When triclinic C₂₄H₁₅F₆O₈PTe₈ (space group P-1) is calculated with PBEsol+D3(BJ), the calculated band gap is 0.0 eV. When CdZnSe2 (space group Pna21) (on the lattice of CdZnS2) is calculated with DFT (LDA), the calculated band gap is 1.3 eV. In experiments on unstrained CdZnSe2 (alloy, F-43m), the band gap is 2.1 eV (experimental value quoted from Adachi's 2009 compilation). We ran HISS+SOC on tetragonal V₃Hf (space group P4/nmm) (remark: doubtful: it relaxed to a cell whose proportions differ from the given one's by over 8%) and found that its calculated band gap is 0.0 eV. When cubic TaKO₃ (initialized in Pm-3m symmetry) is calculated with DFT-HSE06, the calculated band gap is 3.5 eV. When it is measured, the band gap is 3.4 eV. When monoclinic SnHgAs₂ (space group Cm) is calculated with PBEsol+D3, the calculated band gap is 0.0 eV. When tetragonal Y₂O (space group I4₁/amd) is calculated with OFR2, the calculated band gap is 0.0 eV. When orthorhombic CH₄N₂Se (space group Pmc2₁) (in the unit cell of CH₄N₂S) is calculated with TASK (remark: doubtful: a control may not isolate what it is meant to, or may not be quite as described), the calculated band gap is 3.9 eV. When tetragonal Mo₅NbTa₂ (space group I4/mmm) is calculated with WC, the calculated band gap is 0.0 eV. We ran rSCAN on tetragonal NbTl₂Br₂I₄ (space group I4/mmm) and found that its calculated band gap is 0.0 eV. When B19 IrMo is calculated with r2SCAN+SOC, the calculated band gap is 0.0 eV. Experiment gives IrMo (Pmma) a band gap of 0 eV (a metal, no gap). When trigonal In₂Au₂Sb (space group P-3m1) is calculated with DFT (LDA), the calculated band gap is 0.0 eV. When orthorhombic Ag₂AsOF₅ (space group Imm2) (+2% equibiaxial strain in (001), other strain components zero) is calculated with PBEsol+D3, the calculated band gap is 1.5 eV.